Simulation summary

Task: estimate the PBEsol result for Ga$_{2}$AlAs$_{3}$ [Imm2] (under biaxial strain of +1.5% in the (001) plane).
Answer: lattice constant a 4.088 Å, lattice constant b 12.25 Å, lattice constant c 5.597 Å, density 4.635 g/cm³, mean distance to the nearest neighbour 2.473 Å and shortest distance from Al to its first shell of neighbours 2.470 Å

Task: estimate the r²SCAN result for Sr$_{3}$Hf$_{2}$ZrO$_{9}$ [P4/mmm] ((001) in-plane biaxial strain of +3%, no out-of-plane cell relaxation).
Answer: mean distance to the nearest neighbour 2.261 Å, shortest distance from Hf to its first shell of neighbours 2.048 Å and longest distance from Hf to its first shell of neighbours 2.122 Å

Q: What does LDA give for TiSi$_{2}$O$_{6}$ [C222] ((001) in-plane biaxial strain of +3%, no out-of-plane cell relaxation)?
A: The energy relative to the unstrained cell is 19.19 meV/atom and the mean in-plane stress, positive in tension is 6.504 GPa.

Q: What does PBE give for MgCdZnO$_{3}$ [P3m1] (under uniaxial strain of +1.5% in the [0001] direction)?
A: The volume is 13.8 Å³/atom.

Task: estimate the PBEsol result for ordered PbS$_{0.25}$Se$_{0.5}$Te$_{0.25}$ [C2/m] (under uniaxial strain of +2% in the [010] direction).
Answer: longest distance from Se to its first shell of neighbours 3.077 Å and mean transverse strain -0.649 %

Q: What does PBE give for RuCo2TiSi4 [R-3m]?
A: The density is 6.197 g/cm³, the mean distance to the nearest neighbour is 2.389 Å, the lattice constant a is 3.860 Å, the lattice constant c is 23.62 Å and the mean distance from the Ti site to its 8 nearest neighbours is 2.680 Å.

Task: estimate the MACE-MPA-0+D3(BJ) (machine-learned potential) result for ordered In$_{0.25}$Ga$_{0.75}$Se$_{0.75}$S$_{0.25}$ [P3m1] (6 GPa).
Answer: volume 21.7 Å³/atom

Q: What does PET-MAD-S 1.6 (machine-learned potential) give for VMoO$_{5}$ [I4mm]?
A: The volume is 16.3 Å³/atom.
Measurements on VMoO5 (P4/n) find a volume of 13.30 Å³/atom (diffraction).

Task: estimate the EAM (force field) result for TiMoCo$_{2}$Al$_{4}$ [Pmm2].
Answer: volume 15.3 Å³/atom

Q: What does EAM (force field) give for FePtPdNi [R3m] (under biaxial strain of +1% in the (10$\bar{1}$0) plane)?
A: The energy relative to the unstrained cell is 1.872 meV/atom and the mean in-plane stress, positive in tension is 2.254 GPa.

Q: What does PET-OMat-S+D3(BJ) (machine-learned potential) give for a sheet of Hf2S3Se (+3% uniaxial strain in its plane, at right angles to a shortest lattice vector, other dimensions held)?
A: The lowest optical phonon at the zone centre (negative if imaginary) is 48.12 cm⁻¹.

Q: What does PBEsol give for ordered Cd$_{0.25}$Zn$_{0.75}$S$_{0.75}$Se$_{0.25}$ [P3m1]?
A: The formation energy is -0.71 eV/atom.

Q: What does LDA give for AlB2-type HfB$_{2}$ [P6/mmm] ((0001) in-plane biaxial strain of +2.4%, no out-of-plane cell relaxation)?
A: The density of states within about 0.2 eV of the Fermi level is 0.108 states/eV per atom, the energy relative to the unstrained cell is 23.39 meV/atom and the mean in-plane stress, positive in tension is 15.65 GPa.

Task: estimate the SCAN result for B4 MgO.
Answer: lowest optical phonon at the zone centre (negative if imaginary) 199.5 cm⁻¹

Q: What does PBE give for Sn$_{3}$Sb [Pmmm]?
A: The density of states within about 0.2 eV of the Fermi level is 0.542 states/eV per atom.

Q: What does PBEsol give for IrWO$_{5}$ [I4mm]?
A: The volume is 17.1 Å³/atom.

Task: estimate the TPSS result for Ti$_{3}$NbSi$_{2}$Ge$_{2}$ [Pmmm] (remark: doubtful: it includes the strain energy of another functional's geometry).
Answer: formation energy -0.50 eV/atom

Q: What does HSE06@PBE give for In2Ga3YN6 [P3m1]?
A: The computed band gap is 1.59 eV.

Task: estimate the PET-OMat-S (machine-learned potential) result for RuNiSi$_{4}$ [P4/mmm].
Answer: bulk modulus 152 GPa

Task: estimate the GFN1-xTB (tight binding) result for ZrPt$_{2}$Se$_{6}$ [P$\bar{3}$m1] (under biaxial strain of -1.2% in the (0001) plane) (remark: doubtful: it relaxed to a cell whose proportions differ from the given one's by over 8%).
Answer: volume 20.0 Å³/atom

Q: What does PBEsol give for δ′-NbN [P63/mmc] (+1.6% uniaxial strain along [0001])?
A: The lattice constant a is 2.948 Å, the lattice constant c is 5.592 Å, the density is 8.438 g/cm³, the mean distance to the nearest neighbour is 2.202 Å, the shortest distance from N to its first shell of neighbours is 2.202 Å and the longest distance from N to its first shell of neighbours is 2.202 Å.
Experiment gives unstrained NbN (NaCl type, Fm-3m) a density of 8.4 g/cm³. Experiment gives unstrained NbN (δ (NbN II), hexagonal, P63/mmc) a = 2.968, c = 5.535 Å (X-ray powder diffraction).

Q: What does PBE+D3(BJ) give for monoclinic InSe (under uniaxial strain of +0.75% in the [010] direction)?
A: The energy relative to the unstrained cell is 0.241 meV/atom and the uniaxial stress, positive in tension is 0.385 GPa.

Q: What does MACE-MPA-0 (machine-learned potential) give for ordered Cd$_{0.5}$Zn$_{0.5}$In$_{2}$O$_{4}$ [F$\bar{4}$3m]?
A: The bulk modulus is 130 GPa.

Q: What does r²SCAN+D3(BJ) give for ordered InTe$_{0.5}$Se$_{0.5}$ [P3m1]?
A: The computed band gap is 0.57 eV.

Q: What does SCAN give for Mn$_{2}$FeCo [P4/mmm] (under uniaxial strain of +1% in the [001] direction)?
A: The computed band gap is 0.00 eV.

Task: estimate the PBE result for NdLa [R$\bar{3}$m] (under biaxial strain of +1.5% in the (0001) plane).
Answer: density of states within about 0.2 eV of the Fermi level 6.576 states/eV per atom, mean Fermi velocity 0.816 10⁵ m/s, spin polarisation near the Fermi level 78.35 %, largest spin moment on one atom 3.320 μB, energy relative to the unstrained cell 138.0 meV/atom and mean in-plane stress, positive in tension 0.967 GPa

Task: estimate the PET-OMat-S (machine-learned potential) result for ordered ZrGe$_{0.5}$Si$_{0.5}$O$_{4}$ [I$\bar{4}$] (under uniaxial strain of -1.6% in the [100] direction).
Answer: volume 10.4 Å³/atom

Q: What does PBEsol give for CsCl-type RuAl?
A: The formation energy is -0.62 eV/atom.
Experimentally, it has a formation enthalpy of -120 kJ/mol.

Task: estimate the PBEsol result for NdVO$_{3}$ [Pm$\bar{3}$m] (4.5 GPa).
Answer: density of states within about 0.2 eV of the Fermi level 1.470 states/eV per atom, spin polarisation near the Fermi level 73.75 % and largest spin moment on one atom 3.163 μB

Q: What does PET-OMat-S (machine-learned potential) give for B2 TaMo (shear strain of +3.6% between the [001] and [110] directions)?
A: The lowest optical phonon at the zone centre (negative if imaginary) is 217.4 cm⁻¹.

Task: estimate the RPBE result for Pt$_{2}$NiCuAl$_{5}$ [P3m1] (3 GPa).
Answer: volume 16.7 Å³/atom

Q: What does PET-MAD-S 1.6 (machine-learned potential) give for Ge2Sb2S5 [Cm]?
A: The volume is 25.0 Å³/atom.